Computed values

[DFT (PBE)] hawleyite (CdS), (110) surface plane, 6.3-Å-thick slab: E_surf = 0.38 J m-2
[DFT (PBEsol)] AgCaZn(001) surface [No. 12], 21.1-Å-thick slab: mean nearest-neighbour (NN) spacing = 2.763 Å, film thickness t from the outermost nuclear positions = 19.04 Å, shortest nearest-neighbor distance = 2.532 Å
[PET-OMat-S (machine-learned potential)] Au₄In₇Sn [No. 215], Hg replacing In (site 1 of 3), 1 out of 14: substitution energy = 0.45 eV
[hybrid DFT (HSE06)] zinc-blende BP(110) surface, 14.4-Å-thick slab: calculated lowest direct band-gap energy E_dir = 2.159 eV [experiment: BP (F-43m): smallest direct gap 4.25 eV (film, photo- and electroreflectance)]
[DFT (PBEsol)] ordered Hf₀.₈Ti₀.₂C(100) surface [No. 12], 9.3-Å-thick slab: WF = 3.82 eV
[rev-vdW-DF2] BrCrS [No. 59], sheet, 1-layer-thick film: maximum atom-resolved spin moment = 2.886 μB
[HSE06@PBE] lonsdaleite (C) [No. 194], (0001) surface plane, hydrogen-terminated film, 14.6 Å thick: calculated lowest direct band-gap energy E_dir = 2.971 eV [experiment: bulk C (diamond, Fd-3m): smallest direct gap 7.3 eV (298 K)]
[DFT (r2SCAN)] In₃Mg [No. 139]: density of states N(E) averaged over approximately EF ± 0.2 eV = 0.386 states/eV per atom, ⟨vF⟩ = 13.06 10⁵ m/s
[DFT (PBE)] MgZnSe2 [R3m], (11-20) surface, 12.4 Å film: ionization potential = 5.93 eV
[DFT (PBE)] AsGa₂InP₂(010) surface [No. 44], 18.0-Å-thick slab (remark: doubtful: it includes the strain energy of another functional's geometry): E_surf = 0.71 J m-2
[DFT (r2SCAN)] ordered Al₀.₇₅In₀.₂₅Sb [No. 215]: calculated width of the largest electronic gap close to EF = 1.215 eV, calculated gap between the highest occupied and lowest unoccupied levels = 1.215 eV
[DFT (PBEsol)] LaSr(11-20) surface [No. 187], 7.7-Å-thick slab: density of states N(E) averaged over approximately EF ± 0.2 eV = 1.884 states/eV per atom
[MACE-MPA-0 (machine-learned potential)] BiSbSTe2 [Cm]: elastic-constant Debye temperature TD = 109.7 K
[DFT (PBE)] C₅HfNb₂Ta₂(010) surface [No. 8], 6.7-Å-thick slab: density of states N(E) averaged over approximately EF ± 0.2 eV = 0.301 states/eV per atom
[HSE06@PBE] LiSbSe₂(010) surface [No. 11], 11.5-Å-thick slab: calculated lowest direct band-gap energy E_dir = 0.897 eV
[PBE+D4] Ga2Al2N3P [P3m1], neutral Li interstitial, 32-atom cell, from the pure elements (remark: doubtful: it includes the strain energy of another functional's geometry): formation enthalpy = 1.58 eV
[DFT (r2SCAN)] MnNiAs [F-43m], (110) surface, 8.0 Å film: WF = 4.40 eV
[DFT (PBEsol)] CrCuS₂(11-20) surface [No. 160], 6.9-Å-thick slab: mean nearest-neighbour (NN) spacing = 2.227 Å, film thickness t from the outermost nuclear positions = 5.472 Å, shortest nearest-neighbor distance = 2.172 Å
[r2SCAN+rVV10] Janus SnSSe [P3m1], sheet, 2 layers (remark: doubtful): conduction band minimum below the vacuum level = 5.57 eV
[DFT (PBEsol)] CHf, (001) film, thickness: approx. 12 Å: WF = 4.25 eV
[DFT-LDA] Si5GeC2 [I-42m]: E_form = 0.28 eV atom⁻¹
[DFT (r2SCAN)] ordered Zr₀.₂₅Ti₀.₇₅(0001) surface [No. 194], 9.4-Å-thick slab (remark: doubtful: it includes the strain energy of another functional's geometry): E_surf = 2.03 J m-2
[r2SCAN+rVV10] ordered In₀.₅Ga₀.₅Se [No. 164], sheet, 1-layer-thick film: calculated E_gap = 2.01 eV
[MACE-MPA-0 (machine-learned potential)] ordered ZrSeTe₀.₅S₀.₅, sheet (remark: doubtful: the cell and its end members may not have kept one structure): mixing energy relative to isostructural ZrSeTe and ZrSeS sheets = 9.381 meV per atom
[DFT-LDA] ZrTiN [Pmn21], (100) surface, 7.9 Å film: density of states N(E) averaged over approximately EF ± 0.2 eV = 0.822 states/eV per atom
[DFT (r2SCAN)] ordered In₀.₅Al₀.₅Sb₀.₂₅P₀.₂₅As₀.₅ [No. 6], Mg replacing In (next to 1 As, 1 P and 2 Sb), 12.5% Mg substitution (remark: doubtful): total spin magnetic moment of the cell = 0.333 μB, maximum atom-resolved spin moment = 0.046 μB
[hybrid DFT (HSE06)] KO₆ScSn₂ [No. 25]: calculated E_gap = 2.99 eV
[DFT (PBEsol)] hcp Zn(10-10) surface [No. 194], 11.3-Å-thick slab: WF = 4.35 eV [experiment: Zn (P63/mmc): work function 4.26 eV]
[DFT (PBE)] ordered Ge₀.₂₅Si₀.₇₅ [No. 146], Ga replacing Ge (site 2 of 3), 1 out of 6 (remark: doubtful: it includes the strain energy of another functional's geometry): substitution energy = 0.44 eV
[DFT (PBEsol)] ordered ZnS₀.₅Se₀.₅ [No. 160], neutral S-on-Se antisite, 28 atoms per supercell: avg. 1NN radial relaxation around the defect (+ outward, − inward) = -0.089 Å, largest displacement of a host atom = 0.089 Å
[r2SCANh] ordered In₀.₁₂₅Ga₀.₈₇₅Sb [No. 115], distant pair: calculated width of the largest electronic gap close to EF = 0.246 eV, calculated gap between the highest occupied and lowest unoccupied levels = 0.246 eV
[MEAM (force field)] Pd [Fm-3m], (110) surface, 12.5 Å film: E_surf = 1.73 J m-2 [experiment: Pd (fcc, Fm-3m): mean surface energy 2.1 J/m²]